Computed values

PET-OMat-S (machine-learned potential) run on K₄BeAs₂ (potassium beryllium arsenide) in R3̄m finished: volume per atom = 35.1 A^3/atom; vs measured: volume = 34.33 Å³/atom (diffraction)
DFT-PBEsol run on NbTa2 in P-3m1 finished: calculated band gap = 0.00 eV